Calculated properties

Al2CMo2 (P6_3/mmc) was studied in DFT (r2SCAN), where its cell volume per atom equals 14 A^3/atom. AsI5Rb2 (I4mm) was studied in DFT (r2SCAN), where its enthalpy of formation equals -1.1 eV per atom. 1T-zirconium diselenide was studied in rVV10, where its highest Γ-point phonon frequency of the simulation cell equals 242.1 cm^-1. Within r²SCAN+D4, BeTe (beryllium telluride) (P4_2/mnm) (uniaxial strain ∥ [110]: -1%) (remark: without LO-TO splitting) is found to have a highest Γ-point phonon frequency of 511 cm^-1. In experiments on BeTe (F-43m), the highest zone-centre phonon is 461 cm⁻¹ (film, Raman scattering). Ta2NbVN4 (P4mm) was studied in MACE-MPA-0 (machine-learned potential) (remark: not the ground state; without LO-TO splitting), where its highest Γ-point phonon frequency equals 594 cm^-1. Within DFT (r2SCAN), Fe3V5 (Cmmm) (remark: doubtful: the cells may be in different spin or electronic states, so their differences needn't come from the stated change) is found to have a cell volume per atom of 13 A^3/atom. Within DFT (r2SCAN), Al4P2AsSb (Amm2) is found to have a hole conductivity effective mass (directional harmonic mean) of 0.275 mₑ. Within DFT-PBEsol, Ca2Ge2NiPt (P-4m2) is found to have a calculated electronic band gap of 0.0 eV. Within DFT-PBEsol, AuPdZnZr (F-43m) is found to have a Poisson's ratio (Voigt–Reuss–Hill average) of 0.457, a v_L (polycrystal) of 3.899 km/s, a polycrystalline transverse sound velocity of 1.096 km/s and a Debye temperature from elastic constants of 145.6 K. Within hybrid DFT (HSE06), La10CuAu (I4/mmm) is found to have a cell volume per atom of 34 A^3/atom. W2Re2TeSSe6 (Pm) was studied in SCAN, where its near-Fermi-level density of states (DOS, window half-width ≈ 0.4 eV) equals 0.359 states/eV per atom. WNbSiGe (Pmm2) was studied in DFT (r2SCAN), where its near-Fermi-level density of states (DOS, window half-width ≈ 0.2 eV) equals 0.525 states/eV per atom. Within DFT (r2SCAN), AlGeNi5 (P4/mmm) is found to have a near-Fermi-level density of states (DOS, window half-width ≈ 0.2 eV) of 0.952 states/eV per atom. Cu2CdSiS2Se2 (Fmm2) (at 0.5 GPa) was studied in MS2, where its calculated electronic band gap equals 1.0 eV. Within hybrid DFT (HSE06), Y2ZnIn (P4/mmm) (-2.4% uniaxial strain along [001]) is found to have a cell volume per atom of 24 A^3/atom. TlAsF4 (C2) was studied in hybrid DFT (HSE06), where its calculated electronic band gap equals 5.7 eV. C3Si2Ta (P3m1) (uniaxial strain ∥ [0001]: -1%) was studied in DFT (r2SCAN), where its average lateral strain equals 0.181 %. Within TPSSh, Hg2SeTe (P3m1) is found to have a calculated electronic band gap of 0.0 eV. Within DFT-PBEsol, InMgNi2 (P6_3/mmc) is found to have an electrical resistivity at 300 K of 11 μΩ-cm. Zr2WN3 (P-3m1) was studied in PET-OMat-S (machine-learned potential), where its frequency of the lowest Γ-point optical mode (negative values denote imaginary frequencies) equals 113.5 cm^-1. Within EAM (force field), hcp gold (P6_3/mmc) (uniaxial strain ∥ [11-20]: +0.5%) is found to have a frequency of the lowest Γ-point optical mode (negative values denote imaginary frequencies) of 51.25 cm^-1. Within DFT (r2SCAN), BaAu2BP (I4mm) is found to have a density of 8.310 g/cm^3, an average nearest-neighbor distance of 2.257 Å, a lattice parameter along the a axis of 4.215 Å, a lattice constant c of 12.89 Å and a mean distance d_avg of the 4 nearest atoms from the Au site of 2.601 Å. Within DFT (r2SCAN), ScCuO2 (P-421m) is found to have a frequency of the lowest Γ-point optical mode (negative values denote imaginary frequencies) of -32.47 cm^-1. Within DFT (r2SCAN), CdCl6KSb (P312) is found to have a cell volume per atom of 31 A^3/atom. As2ScY (R-3m) was studied in WC, where its near-Fermi-level density of states (DOS, window half-width ≈ 0.2 eV) equals 0.134 states/eV per atom. Within r²SCAN+rVV10, PSe3Zn (R-3) is found to have a cell volume per atom of 23 A^3/atom. Sb2TiV5 (P-4m2) was studied in SG4, where its enthalpy of formation equals -0.3 eV per atom. Within DFT-PBEsol, Li2ClI (I-42d) (-3% biaxial strain in the (001) plane) (remark: without LO-TO splitting) is found to have a highest Γ-point phonon frequency of 401 cm^-1. 1T-niobium ditelluride was studied in vdW-DF-cx, where its cell volume per atom equals 26 A^3/atom. In the lab, NbTe2 (C2/m) shows a volume of 26.20 Å³/atom (diffraction). Within CHGNet 0.3.0 (machine-learned potential), Lu2AsBi (R-3m) (-1.2% biaxial strain in the (0001) plane) (remark: doubtful: it relaxed to a cell whose proportions differ from the given one's by over 8%) is found to have a total energy per atom referenced to zero strain of 0.791 meV atom⁻¹ and a direction-averaged in-plane stress σ_ip (positive for tension) of -0.373 GPa. Within DFT (r2SCAN), AuInSn (F-43m) is found to have a near-Fermi-level density of states (DOS, window half-width ≈ 0.2 eV) of 0.319 states/eV per atom, a ⟨v_F⟩ of 11.30 10⁵ m/s, a modulus of rigidity (Hill average) of 16.87 GPa, a modulus of elasticity (Hill average) of 46.99 GPa, a C11 of 96.80 GPa and a C12 of 61.16 GPa. CuIr2 (I4/mmm) was studied in PET-OMAD-S (machine-learned potential), where its cell volume per atom equals 13 A^3/atom.